According to PBEsol, tetragonal LaOF (space group #129) (uniaxial strain ∥ [110]: -3.6%) has a volume per atom of 15.4 Å3/atom. Measurements on unstrained LaOF (P4/nmm) find a volume of 16.32 Å³/atom (diffraction). According to rSCAN, NbTiSi4 (space group #12) (-0.75% (001) biaxial strain) has an average DOS within approximately ±0.4 eV of the Fermi level of 0.364 states/eV per atom.